{"compound": "hexagonal BaPtSb", "space_group": "P-6m2, no. 187", "system": "(11-20) surface, 11.5 Å thick", "method": "DFT-r2SCAN", "remark": "doubtful: it includes the strain energy of another functional's geometry", "surface formation energy [J m-2]": 0.77}
{"compound": "monoclinic HfO2", "space_group": "P21/c", "system": "P substituting for O (3-fold site), 1 in 16", "method": "DFT-PBE", "remark": "doubtful", "ΔE_sub [eV]": 7.95}
{"compound": "cubic perovskite BaSnO3", "system": "lead atom occupying a barium lattice site, 1 in every 7 substituted", "method": "DFT-PBEsol", "ΔE_sub [eV]": 4.23}
{"compound": "galena (PbS)", "space_group": "Fm-3m", "system": "neutral S-on-Pb antisite, 32-atom cell", "method": "optB86b-vdW", "calculated electronic gap between occupied and empty levels [eV]": 0.000}
{"compound": "orthorhombic Sr2Pt2Cd", "space_group": "Immm, no. 71", "system": "(1 0 0) surface, 4.5 Å thick", "method": "DFT-PBEsol", "E_vac − EF [eV]": 3.15}
{"compound": "cubic NaTh3", "space_group": "Pm-3m, no. 221", "system": "(1 1 1) surface, 5.7 Å thick", "method": "r2SCAN+SOC", "near-Fermi-level density of states (DOS, window half-width ≈ 0.2 eV) [states/eV per atom]": 1.528}
{"compound": "cubic Cs2PtI6", "space_group": "Fm-3m, no. 225", "method": "HSEsol", "calculated widest DOS gap near the Fermi level EF [eV]": 1.148, "calculated electronic gap between occupied and empty levels [eV]": 1.148, "experiment": "band gap 1.3 eV (powder, experimental gap)"}
{"compound": "Fe3Co2NiSn6", "space_group": "Cmmm", "method": "DFT-PBE", "V/N [Å^3/atom]": 17.8}